Compound  Space group  System  Theory  Remark  Result  measured
SnPb<sub>4</sub>S<sub>2</sub>Se<sub>3</sub>  Cm, #8  -  TM  doubtful: the gap is so narrow that the bands may be inverted  harmonic average of the effective mass of holes over crystal directions 0.104 mₑ  -
delafossite CuScO<sub>2</sub>  R-3m, #166  -  HISS  -  calculated largest energy gap near the Fermi level 4.543 eV; calculated energy of the lowest unoccupied state relative to the highest occupied state 4.543 eV  optical gap = 3.88 eV (3-layer polytype, powder, UV-vis absorption spectra)
full-Heusler SnPd<sub>2</sub>Hf  -  (1 1 0) slab, 11.5 Å slab  HSE06  doubtful: it includes the strain energy of another functional's geometry  surface energy σ 1.45 J/m²  -
Sn<sub>7</sub>GaAg<sub>2</sub>Au<sub>2</sub>  Cm, #8  dopants close together  r2SCAN  -  electronic DOS in a window of about ±0.4 eV centered on the Fermi energy 0.383 states/eV per atom  -
CuAuPd<sub>4</sub>  -  (110) slab, film thickness ~12 Å  PBEsol  -  length of lattice vector a 3.905 Å; unit-cell parameter b 11.35 Å; average nearest-neighbour interatomic distance 2.654 Å; thickness t measured between outermost atomic centres 9.951 Å  -
Pt<sub>3</sub>MnSr<sub>2</sub>Si<sub>4</sub>  C222, #21  Pd<sub>Pt</sub> (4-fold site), 1 out of 9  r²SCAN+rVV10  -  ΔE<sub>sub</sub> 0.56 eV  -
H<sub>2</sub>MnAsO<sub>5</sub>  C2/c, #15  V<sub>As</sub><sup>0</sup>, 36-atom supercell, referenced to the pure elements  r²SCAN+rVV10  not the ground state  E<sub>f</sub> 9.56 eV  -
CuTlF<sub>3</sub>  I4/mcm, #140  -  PBEsol+DMFT  -  maximum dynamically screened moment of a d shell in the paramagnetic state 0.956 Bohr magnetons; largest equal-time local magnetic moment of any d shell 0.981 Bohr magnetons  -
ordered In<sub>0.625</sub>Ga<sub>0.375</sub>Se<sub>0.75</sub>S<sub>0.25</sub>  P3m1, #156  -  PET-OMat-S+D3(BJ) (machine-learned potential)  -  K<sub>0</sub> 30 GPa  -
CuPdLa<sub>2</sub>  Amm2, #38  -  PET-OMat-S (machine-learned potential)  without LO-TO splitting  top zone-centre optical mode 126 cm^-1  -
CdMg<sub>3</sub>CsAs<sub>3</sub>  Pmm2, #25  V<sub>Cs</sub><sup>0</sup>, 32-atom supercell, referenced to the pure elements  PET-MAD-S 1.6 (machine-learned potential)  -  E<sub>f</sub> 3.05 eV  -
CaPtZnAl2  I4mm  neutral Pt vacancy, 25-atom cell, from the pure elements  MACE-MPA-0 (machine-learned potential)  -  E<sub>f</sub> 2.82 eV  -
Au<sub>6</sub>Pd<sub>2</sub>Ta  C2/m, #12  -  MACE-MPA-0 (machine-learned potential)  without LO-TO splitting  top zone-centre optical mode 154 cm^-1  -
Bi<sub>4</sub>In<sub>2</sub>Ba<sub>3</sub>  C2/m, #12  -  PET-OMAD-S (machine-learned potential)  without LO-TO splitting  top zone-centre optical mode 125 cm^-1  -
Al<sub>3</sub>Fe<sub>2</sub>Ru  P4/mmm, #123  Fe<sub>Ru</sub><sup>0</sup>, 24-atom supercell  TPSS  -  electronic DOS in a window of about ±0.4 eV centered on the Fermi energy 0.789 states/eV per atom; spin polarisation near the Fermi level -47.46 %; total magnetization of the cell 13 Bohr magnetons; largest local spin magnetic moment μ<sub>spin</sub> 1.638 Bohr magnetons  -
InCuAuPt  I-4m2, #119  Fe<sub>Pt</sub>, 1 out of 8  LDA  doubtful  total magnetization of the cell 2.329 Bohr magnetons  -